Computed values

PbBi2S4 [Pnma]; r²SCAN+rVV10; formation energy: -0.52 eV per atom
antimony(III) oxide fluoride (SbOF) [Pnma]; r²SCAN; calculated least direct gap: 4.27 eV
WAs2Te2 [P3m1]; r²SCAN+D4; calculated band gap: 0.84 eV
potassium germanium tribromide (KGeBr3) [P213]; r²SCAN; volume: 37.9 Å³ per atom
AlB2-type lutetium diboride [P6/mmm]; r²SCAN; density: 9.79 g/cm³; energy above competing phases: -170 meV/atom; cohesive energy: 6.34 eV/atom; states at Fermi level: 0.26 per eV per atom [experimental value: density = 9.76 g/cm³ (AlB2 type, calculated from lattice constants)]
rubidium ozonide (RbO3) [I4/mcm]; r²SCAN; volume: 18.8 Å³ per atom
(H3O)KSO4 [Pna21]; r²SCAN+rVV10; density: 2.26 g/cm³; energy above competing phases: 30 meV/atom; cohesive energy: 4.01 eV/atom
silver tantalum sulfide AgTaS2 [P63/mmc]; r²SCAN+rVV10; net magnetic moment: 0.00 μB per atom
intermetallic MnZn2 [Fd-3m]; PBE; density: 7.11 g/cm³; energy above competing phases: 112 meV/atom; cohesive energy: 1.95 eV/atom; states at Fermi level: 0.39 per eV per atom
YBS3 [Pna21]; HSE06; calculated least direct gap: 3.36 eV
intermetallic ScHfTi [Pmmn]; r²SCAN; formation energy: 0.05 eV per atom
Ga(SO4)F [P1]; r²SCAN+rVV10; formation energy: -1.88 eV per atom
edgarbaileyite (Hg6Si2O7); r²SCAN; volume: 17.1 Å³ per atom [experimental value: volume = 16.74 Å³/atom (diffraction)]
NaFe2VN4 [Pmn21]; r²SCAN; net magnetic moment: 0.00 μB per atom
Rb2MgCl2F2 [I4/mmm]; r²SCAN+rVV10; formation energy: -2.85 eV per atom
ε-TiH2 [I4/mmm]; PBE; calculated band gap: 0.00 eV [experimental value: TiH2 (phase not stated): band gap = 0 eV (a metal, no gap)]
intermetallic Gd6MnBi2 [P-62m]; r²SCAN; net magnetic moment: 4.90 μB per atom
hafnium titanate (HfTiO4) [P2/c]; PET-OMAD; rise of pressure for each kelvin at fixed volume and 300 K by a learned potential: 5.51 MPa/K
nickel aluminum silicide NiAlSi [F-43m]; r²SCAN; net magnetic moment: 0.00 μB per atom
cesium silver iron bromide Cs2AgFeBr6 [P-3m1]; r²SCAN+rVV10; density: 4.76 g/cm³; energy above competing phases: 13 meV/atom; cohesive energy: 3.09 eV/atom
Cu2TeS3 [Cc]; r²SCAN; volume: 20.2 Å³ per atom
ZrSi2 [Cmcm]; r²SCAN; volume: 16.8 Å³ per atom [experimental value: volume = 16.79 Å³/atom (diffraction)]
cobalt manganese fluoride CoMn2F6 [P42/mnm]; r²SCAN+U; calculated band gap: 3.53 eV
Mn4AsCl5 [P-1]; r²SCAN+U+rVV10; calculated band gap: 2.76 eV
cesium calcium aluminum fluoride CsCaAlF6 [F-43m]; PBE; volume: 16.5 Å³ per atom
strontium lanthanum iodide Sr2LaI7 [P21/m]; HSE06; calculated band gap: 3.68 eV
lithium copper nitride Li6CuN3 [P2/c]; r²SCAN; density: 1.97 g/cm³; cohesive energy: 2.93 eV/atom
P4S5I2 [P1]; r²SCAN; formation energy: -0.11 eV per atom
thallium indium sulfide TlIn3S5 [C2/m]; HSE06; calculated least direct gap: 2.64 eV
lutetium tantalum oxide Lu4Ta2O11 [P2]; PBE; net magnetic moment: 0.00 μB per atom
strontium manganese nickel arsenide Sr3Mn2Ni4As6 [I4/mmm]; r²SCAN; density: 6.01 g/cm³; energy above competing phases: 7 meV/atom; cohesive energy: 3.97 eV/atom; states at Fermi level: 0.42 per eV per atom
sodium zirconium bromide Na2ZrBr6 [P21/c]; r²SCAN; net magnetic moment: 0.00 μB per atom